Computed values

Task: estimate the DFT-PBE result for orthorhombic Ta2TiSi6 (C222, #21).
Answer: crystallographic density Dx 7.335 g/cm^3, mean distance to the closest neighbouring atom 2.576 Å, unit-cell parameter a 4.775 Å, cell parameter along the b axis 8.301 Å, c 6.605 Å and average of the 10 shortest interatomic distances from the Ti site 2.692 Å

Task: estimate the DFT-PBEsol result for trigonal Nd2O2Se (neodymium oxyselenide) (P-3m1, #164) (remark: not the ground state).
Answer: crystallographic density Dx 7.215 g/cm^3, mean distance to the closest neighbouring atom 2.454 Å, unit-cell parameter a 3.918 Å, c 6.917 Å and average of the 4 shortest interatomic distances from the Nd site 2.333 Å
When Nd2O2Se (P-3m1) is measured, a = 3.975, c = 6.985 Å (diffraction).